Calculated properties

crystal & symmetry & system & theory & remark & result & observed \\
\hline
orthorhombic HfTaNbC2 & Imm2, #44 & +1% biaxial strain in the (001) plane & optB88-vdW & - & density of states within about 0.2 eV of the Fermi level 0.327 states/eV per atom & - \\
monoclinic KNa2N9 & C2/m, #12 & - & RPA@r²SCAN & doubtful: it includes the strain energy of another functional's geometry & formation energy 0.02 eV per atom & - \\
rhombohedral SrSnO3 (strontium stannate) & R-3c, #167 & - & r²SCAN-L & - & volume 13.4 Å³ per atom & SrSnO3 (Pnma): volume 13.13 Å³/atom (diffraction) \\
monoclinic ZnCdSSe & Cm, #8 & +0.5% biaxial strain in the (001) plane & BLYP+D3(BJ) & - & calculated smallest direct gap 1.172 eV & Cd0.5Zn0.5S0.5Se0.5 (wurtzite, P63mc): band gap 2.45 eV (film, 300 K, optical transmission) \\
V2Co & Fmmm & - & DFT (PBEsol) & - & bulk modulus 226 GPa & - \\
monoclinic In3GaN3Sb & Cm, #8 & - & r2SCAN meta-GGA & - & density 6.101 g/cm³; mean distance to the nearest neighbour 2.144 Å; lattice constant a 13.39 Å; lattice constant b 3.400 Å; lattice constant c 7.188 Å; β of the conventional cell 106.0 ° & - \\
tetragonal La2GeMoO8 & I-4, #82 & +2.4% biaxial strain in the (001) plane & SevenNet-0 (machine-learned potential) & - & energy relative to the unstrained cell 8.842 meV/atom; mean in-plane stress, positive in tension 4.126 GPa & - \\
Ti2GaGe3 & Amm2 & +2.4% biaxial strain in the (001) plane & r2SCAN meta-GGA & - & longest distance from Ge to its first shell of neighbours 3.216 Å; strain normal to the (001) plane -1.410 % & - \\
tetragonal Cs4OBrI & I4mm, #107 & - & DFT-LDA & doubtful & mean electronic relative permittivity 3.042; long-wavelength refractive index (mean over directions) 1.744 & - \\
tetragonal ZrGa2In & P4/mmm, #123 & - & MS-B86bl & doubtful & mean Fermi velocity 6.569 10⁵ m/s & - \\
orthorhombic La2OTe2 & Ibam, #72 & - & MACE-MPA-0 (machine-learned potential) & without LO-TO splitting & highest zone-center phonon 339 cm⁻¹ & - \\
tetragonal AgCu2SbTe4 & I-42m, #121 & at 4 GPa & TASK & - & density of states within about 0.2 eV of the Fermi level 0.091 states/eV per atom & - \\
tetragonal Ru2ZrGe & P4/mmm, #123 & - & r2SCAN meta-GGA & - & density of states within about 0.4 eV of the Fermi level 0.213 states/eV per atom; highest zone-centre vibration of the computed cell 274.4 cm⁻¹ & - \\
trigonal Au2AgSn2 & P3m1, #156 & on the lattice of Pd2AgSn2 & DFT (PBEsol) & doubtful & resistivity times mean free path, ρλ (along c) 15.50 10⁻¹⁶ Ω m² & - \\
cubic Cu6MgAl & Fm-3m, #225 & - & r2SCAN meta-GGA & - & volume 12.4 Å³ per atom & - \\
tetragonal CaPdSi & P4/nmm, #129 & - & DFT (PBEsol) & - & volume 19.9 Å³ per atom & - \\
WCu5 & R32 & - & MACE-MPA-0 (machine-learned potential) & - & elastic constant C44 43.15 GPa; Poisson's ratio (Hill average) 0.367; longitudinal speed of sound in a polycrystal 4.823 km/s; transverse speed of sound in a polycrystal 2.209 km/s; elastic Debye temperature 318.1 K & - \\
tetragonal K2ZnO2 & I4/mmm, #139 & - & SevenNet-0 (machine-learned potential) & - & lowest optical phonon at the zone centre (negative if imaginary) 78.48 cm⁻¹ & - \\
rhombohedral CaTiO3 (calcium titanate) & R3c, #161 & - & r2SCAN meta-GGA & without LO-TO splitting & highest zone-center phonon 831 cm⁻¹ & - \\
orthorhombic Y2Ni2Ga & Immm, #71 & -1.5% biaxial strain in the (001) plane & r2SCAN meta-GGA & - & volume 18.1 Å³ per atom & - \\
TaRhSn & F-43m & +1.5% biaxial strain in the (001) plane & HSE06 hybrid DFT & - & calculated band gap 1.48 eV & - \\
monoclinic KNa2POS3 & Cm, #8 & at 0.5 GPa & SevenNet-l3i5 (machine-learned potential) & - & volume 22.3 Å³ per atom & - \\
tetragonal GaSb (gallium antimonide) & P4_2/mnm, #136 & - & DFT-LDA & - & volume 29.4 Å³ per atom & - \\
orthorhombic CoBiS & Pmn2_1, #31 & - & HSE06 hybrid DFT & doubtful & calculated smallest direct gap 0.539 eV & - \\
tetragonal PbSiS4 & I-4, #82 & - & DFT (PBEsol) & - & calculated band gap 0.84 eV & - \\
rhombohedral Cu2TeBr6 & R-3, #148 & +1.2% uniaxial strain along [1-100] & rev-vdW-DF2 & - & calculated band gap 0.95 eV & - \\
monoclinic Na3Ag2AuC6 & C2/m, #12 & - & HSE06 hybrid DFT & - & formation energy 0.33 eV per atom & - \\
tetragonal MgY3Ga2 & P4/mmm, #123 & - & r2SCAN meta-GGA & - & lattice constant a 3.639 Å; lattice constant c 10.94 Å; density 4.932 g/cm³; mean distance to the nearest neighbour 3.113 Å; mean distance from Ga to its 8 nearest neighbours 3.108 Å & - \\
HgGeSb2 & R-3m & on the lattice of InGeSb2 & WC & - & density of states within about 0.2 eV of the Fermi level 0.538 states/eV per atom; mean Fermi velocity 9.572 10⁵ m/s & - \\
orthorhombic MgHgCdS3 & Imm2, #44 & - & HSE06 hybrid DFT & - & calculated band gap 2.04 eV & - \\
tetragonal Co2HfSi2 & I4/mmm, #139 & - & r2SCAN meta-GGA & - & volume 13.1 Å³ per atom & - \\
trigonal TiCuAl3 & P3m1, #156 & - & HSE06 hybrid DFT & - & density of states within about 0.2 eV of the Fermi level 0.462 states/eV per atom; shear modulus (Hill average) 48.07 GPa; Young's modulus (Hill average) 123.9 GPa; elastic constant C11 157.0 GPa; elastic constant C12 71.47 GPa; elastic constant C13 57.20 GPa & - \\